Simulation summary

At the r²SCAN0 level, Al₂Fe₃O₁₂Si₃ [Ia3̄d, #230] shows a spin moment at the Fe site of 3.61 Bohr magnetons.
According to vdW-DF-cx, berthierite (FeS₄Sb₂) [Pnma, #62] has a spin moment at the Fe site of 0.00 Bohr magnetons.
According to PBE+D3, Fe7C3 [Pnma] has a spin moment at the Fe site of 1.81 Bohr magnetons.
According to r²SCAN0, NaFeO₂ (sodium ferrite) [Pna2₁, #33] has a spin moment at the Fe site of 3.83 Bohr magnetons. In experiments on it, the ordered moment is 4.2 μB (β, for Fe, 290 K).
At the PBE+D3 level, orthoferrite SmFeO₃ [Pnma, #62] (remark: 4f moments left out) shows a spin moment at the Fe site of 3.52 Bohr magnetons. As measured, SmFeO3 (Pnma) has an ordered moment of 3.692 μB (single crystal, for Fe, single-crystal neutron diffraction at 300 K).
According to LDA, FeO (iron(II) oxide) [Fm3̄m, #225] has a spin moment at the Fe site of 3.08 Bohr magnetons. Experiment gives it an ordered moment of 4.03 μB (for Fe, for the composition Fe₀.₉₉O, at 8 K, by neutron diffraction, on a powder).
According to GGA-PBEsol, Bi₃FeMo₂O₁₂ (bismuth iron molybdate) [C2/c, #15] has a spin moment at the Fe site of 3.53 Bohr magnetons.
At the PBE+D3 level, orthorhombic LaFeO3 [Pnma] shows a spin moment at the Fe site of 3.54 Bohr magnetons. When LaFeO3 (Pnma) is measured, the ordered moment is 4.4 μB (orthorhombic perovskite, for Fe, neutron diffraction).
According to vdW-DF3-opt2, Fe₂B₂O₅ (iron pyroborate) [P1̄, #2] has a spin moment at the Fe site of 3.35 Bohr magnetons.
According to revTPSS, FeSO₄ (ferrous sulfate) [Pnma, #62] has a spin moment at the Fe site of 3.32 Bohr magnetons. In the lab, FeSO4 (CrVO4 type, Cmcm) shows an ordered moment of 4.1 μB (for Fe).
According to BLYP, FeOCl (iron oxychloride) [Pmmn, #59] (remark: it relaxed far from the starting structure) has a spin moment at the Fe site of 3.40 Bohr magnetons.
At the LDA level, magnetoplumbite (lead hexaferrite) shows a spin moment at the Fe site of 2.87 Bohr magnetons and a spin moment at the O site of 0.08 Bohr magnetons.
At the HSEsol level, ErFeO3 [Pnma] (remark: 4f moments left out) shows a spin moment at the Fe site of 3.94 Bohr magnetons. In the lab, it shows an ordered moment of 4.6 μB (orthorhombic perovskite, for Fe, neutron diffraction).
At the BLYP level, β-iron selenide [P4/nmm, #129] (remark: it relaxed far from the starting structure) shows a spin moment at the Fe site of 2.31 Bohr magnetons.
According to optB86b-vdW, inverse Heusler CoFe₂Ga has a spin moment at the Fe site of 2.56 Bohr magnetons and a spin moment at the Co site of 1.07 Bohr magnetons.
At the PBE+U level, ferberite (iron tungstate) shows a spin moment at the Fe site of 3.43 Bohr magnetons. Experiment gives it an ordered moment of 4.75 μB (for Fe, 30 K, neutron powder diffraction).